Rh2CuAl (space group No. 123); DFT (r2SCAN); ρ_ph(300 K) in the ab plane 14.95 μΩ-cm; phonon-induced electrical resistivity in the c direction at 300 K 12.28 μΩ-cm; electron-phonon coupling parameter 0.268; mean free path of electrons at 300 K 7.332 nm
Nb4N2SnS (space group No. 187), in the Nb4B2SnS lattice; DFT (r2SCAN); density of electronic states g(E) within roughly 0.2 eV on either side of the Fermi level 0.754 states/eV per atom
KBaRu2O6 (space group No. 47); DFT (PBEsol); theoretical energy gap 0.00 eV
Ni2CuIn4 (space group No. 139); DFT (PBEsol); heat of formation -0.05 eV atom⁻¹
CuSeO3 (space group No. 2), at a pressure of 8 GPa; rVV10 (remark: not the ground state; without LO-TO splitting); highest phonon wavenumber at q = 0 (without LO–TO splitting) 730 1/cm
AlBNP (space group No. 26), (100)-plane biaxial strain: -1.5%; GW (G₀W₀@r2SCAN); theoretical energy gap 1.73 eV
BaCdAu2Zn (space group No. 22); HISS; density of electronic states g(E) within roughly 0.2 eV on either side of the Fermi level 0.365 states/eV per atom
Sc3As2S (space group No. 71); optB88-vdW; density of electronic states g(E) within roughly 0.2 eV on either side of the Fermi level 0.320 states/eV per atom
Ba3B2Hf3O12 (space group No. 189); DFT (PBEsol); static relative permittivity 21.4
VMn3 (space group Pm-3m); DFT (r2SCAN); heat of formation 0.42 eV atom⁻¹
Ra2ZrSnO6 (space group No. 225), (001)-plane biaxial strain: +2%; LC-ωPBE; theoretical energy gap 10.82 eV
Cu2CdHfSe2Te2 (space group No. 42), (001)-plane biaxial strain: -0.5%; DFT (PBEsol); theoretical energy gap 0.69 eV
ZrTiAg (space group No. 107), uniaxial strain ε = +1% along [100]; DFT (LDA); density of electronic states g(E) within roughly 0.2 eV on either side of the Fermi level 0.732 states/eV per atom; Fermi-surface average of v_F 3.149 10⁵ m/s
FeCr2S4 (space group C2/m), -0.8% biaxial strain in the (001) plane; DFT (PBEsol); volume 12.7 Å^3/atom [experiment: unstrained FeCr2S4 (Fd-3m): volume 17.85 Å³/atom (diffraction)]
V6WGe (space group Pm-3); DFT (r2SCAN); density of electronic states g(E) within roughly 0.2 eV on either side of the Fermi level 0.761 states/eV per atom
Al2GeO5 (space group No. 63); HLE17; theoretical energy gap 4.59 eV